Computed values

potassium triniobate (Cmcm, orthorhombic) / hybrid DFT (HSE06) / volume: 15.2 Å³/atom; vs expt.: volume 14.91 Å³/atom (diffraction)
Fe2Mn3Ge2Si (Ibam, orthorhombic) / DFT (r2SCAN) / bulk modulus: 145 GPa
ZrTaO4 (P21/c) / DFT (r2SCAN) / density: 7.54 g/cm³ / energy above competing phases: 116 meV/atom / cohesive energy: 7.34 eV/atom / states at Fermi level: 0.49 per eV per atom
Y5Ge4Se14 (P1, triclinic), (-111)-oriented surface / r2SCAN+rVV10 / surface energy: 0.54 J/m2
AlW3Hf2 (R-3m, rhombohedral), (11-23)-oriented surface / DFT (r2SCAN) / work function: 3.94 eV
Nb2IF4 (Im-3m, cubic) / r2SCAN+rVV10 / largest atomic moment: 0.06 μB
Zn4Pd11Ni (P-42m, tetragonal) / DFT (r2SCAN) / density: 10.81 g/cm³ / energy above competing phases: 59 meV/atom / cohesive energy: 3.78 eV/atom / states at Fermi level: 0.54 per eV per atom
InSi23 (Pm-3n) / DFT (r2SCAN) / shear modulus: 52 GPa / Young's modulus: 130 GPa
BaPdO2 (Pnma) / DFT (r2SCAN) / density: 6.09 g/cm³ / energy above competing phases: -15 meV/atom / cohesive energy: 4.78 eV/atom
pyrochlore thallium iridate, (110)-oriented surface / DFT (r2SCAN) / surface energy: 1.28 J/m2
Pt3Pd4Ni2 (I4/mmm, tetragonal), (105)-oriented surface / DFT (r2SCAN) / surface energy: 1.86 J/m2
Mg2Si (Fm-3m) / derived from HSE06, and from the study of doping limits (r2SCAN, against HSE06's band edges) / span between the two doping limits: 1.54 eV